{"formula": "MoSSe", "sg": "P-3m1", "case": "two-dimensional crystal, 2L", "xc": "PBE+D3(BJ)", "electron affinity [eV]": 4.59}
{"formula": "niobium monophosphide", "sg": "I4_1md", "case": "Hf_Nb, on 1 of 18 sublattice sites", "xc": "revTPSS", "remark": "doubtful: it includes the strain energy of another functional's geometry", "substitution energy [eV]": -0.21}
{"formula": "ZnSnS2", "sg": "R3m", "case": "sheet, 2 layers", "xc": "rev-vdW-DF2", "cleavage energy [J/m2]": 0.29}
{"formula": "half-Heusler ScAuSn", "sg": "F-43m", "xc": "HSEsol", "calculated gap between filled and empty levels [eV]": 0.298}
{"formula": "WAl12", "sg": "Im-3", "xc": "GGA-PBEsol", "density of states within about 0.4 eV of the Fermi level [states/eV per atom]": 0.317}
{"formula": "CoNiGe2(100) surface", "sg": "Pmn2_1", "case": "6.8 Å thick layer", "xc": "GGA-PBE", "surface energy [J/m2]": 1.61}
{"formula": "W2Mo2Se5Te3", "sg": "P3m1", "xc": "PBE+D3(BJ)", "lattice constant a [Å]": 3.354, "lattice constant c [Å]": 26.21}
{"formula": "Fe2CoNi(110) surface", "sg": "P4/mmm", "case": "6.0 Å thick layer", "xc": "r²SCAN", "net magnetic moment [μB/atom]": 2.12}
{"formula": "cobalt metal", "case": "(0001) thin film, thickness ~8 Å, Ir replacing the outermost Co atoms", "xc": "GGA-PBEsol", "mean distance to the nearest neighbour [Å]": 2.435, "height between the outermost atoms [Å]": 6.258, "distance from a replaced site to the nearest atom of the rest of the film [Å]": 2.574}
{"formula": "SnSi2CGe2", "sg": "P3m1", "xc": "PET-OMat-S (machine-learned potential)", "formation energy [eV/atom]": 0.26}
{"formula": "IrPtRh4Co6", "sg": "P1", "xc": "GGA-PBEsol", "volume [Å³/atom]": 12.3}
{"formula": "Cs3RbAu7Sn2", "sg": "R3m", "xc": "GGA-PBEsol", "formation energy [eV/atom]": -0.32}
{"formula": "zinc tin antimonide(110) surface", "sg": "I-42d", "case": "4.4 Å thick layer", "xc": "MACE-MPA-0 (machine-learned potential)", "surface energy [J/m2]": 0.36}
{"formula": "NbSSe", "sg": "P-6m2", "case": "V_Nb^0 (next to 6 Se), 24-atom host supercell", "xc": "PBE+D3(BJ)", "remark": "doubtful", "density of states within about 0.4 eV of the Fermi level [states/eV per atom]": 0.584}
{"formula": "Al6As5P", "sg": "P31m", "case": "(10-10) surface, 6.0 Å film", "xc": "HSE", "ionization energy [eV]": 5.96}
{"formula": "Ti2Mo2CN(100) surface", "sg": "I-4m2", "case": "4.2 Å thick layer", "xc": "r²SCAN+rVV10", "work function [eV]": 3.98}
{"formula": "K2WBrCl5", "sg": "I4mm", "xc": "r²SCAN", "remark": "doubtful: the cell and its end members may not have kept one structure", "energy of mixing from K2WCl6 and K2WBr6 in the Fm-3m structure [meV/atom]": 3.180}
{"formula": "CaGaGeH", "sg": "P3m1", "xc": "GGA-PBE", "lattice constant a [Å]": 4.165, "lattice constant c [Å]": 4.810, "experiment": "a = 4.151, c = 4.8 Å (diffraction)"}
{"formula": "Al6As4BiSb", "sg": "C222", "xc": "PBE+D3(BJ)", "mean electron effective mass [m_e]": 0.10}
{"formula": "α-lithium gallium oxide(11-20) surface", "case": "7.3 Å thick layer", "xc": "GGA-PBE", "remark": "doubtful: it includes the strain energy of another functional's geometry", "surface energy [J/m2]": 1.46}
{"formula": "FeNi2Zn(110) surface", "sg": "Pmmm", "case": "8.1 Å thick layer", "xc": "GGA-PBE", "work function [eV]": 4.48}
{"formula": "ZrTiSi2", "sg": "Pmc21", "xc": "r²SCAN", "lattice constant a [Å]": 3.716, "lattice constant b [Å]": 10.30, "lattice constant c [Å]": 6.798}
{"formula": "yttrium orthoniobate", "sg": "P2_1", "case": "V_O^0 (site 1 of 4), 24-atom host supercell", "xc": "GGA-PBE", "largest shift of a host atom [Å]": 0.360}
{"formula": "D023 zirconium trialuminide", "sg": "I4/mmm", "case": "Sn_Al (site 1 of 3), on 1 of 30 sublattice sites", "xc": "GGA-PBEsol", "lattice constant a [Å]": 3.996, "lattice constant c [Å]": 17.25, "mean distance from the doped site to its 12 nearest neighbours [Å]": 2.937, "change in volume per atom [%]": 0.928}
{"formula": "luzonite-type InGa3P4", "xc": "GFN1-xTB (tight binding)", "energy of mixing from GaP and InP in the F-43m structure [meV/atom]": -98.54}
{"formula": "Sn2PtSSe5", "sg": "Cm", "xc": "rev-vdW-DF2", "formation energy [eV/atom]": -0.37}
{"formula": "In6Se3Te2S", "sg": "Cm", "xc": "revPBE+D3(BJ)", "calculated band gap [eV]": 0.35}
{"formula": "MgZn3O4", "sg": "P-43m", "case": "Cu substituting for Zn, 16.7% Cu", "xc": "PBE+D3(BJ)+U", "remark": "doubtful", "calculated widest gap near the Fermi level [eV]": 1.692, "experiment": "Mg0.25Zn0.75O (alloy, wurtzite, P63mc): band gap = 3.8 eV (film, 300 K, optical absorption)"}
{"formula": "3R-molybdenum(IV) sulfide", "case": "two-dimensional crystal, 2L", "xc": "PBE+D3(BJ)", "hole mass (harmonic mean over directions) [m_e]": 0.961}
{"formula": "Ag3In", "sg": "P-6m2", "xc": "r²SCAN+SOC", "calculated band gap [eV]": 0.00}
{"formula": "In5GaTe3Se3", "sg": "Cm", "case": "two-dimensional crystal, layer count 1", "xc": "PET-OMat-S+D3(BJ) (machine-learned potential)", "cleavage energy [J/m2]": 0.30}
{"formula": "low cristobalite (silicon dioxide)", "xc": "DFT-LDA", "calculated band gap [eV]": 5.38, "experiment": "SiO2 (quartz, P3121): band gap = 9.0 eV (approximate)"}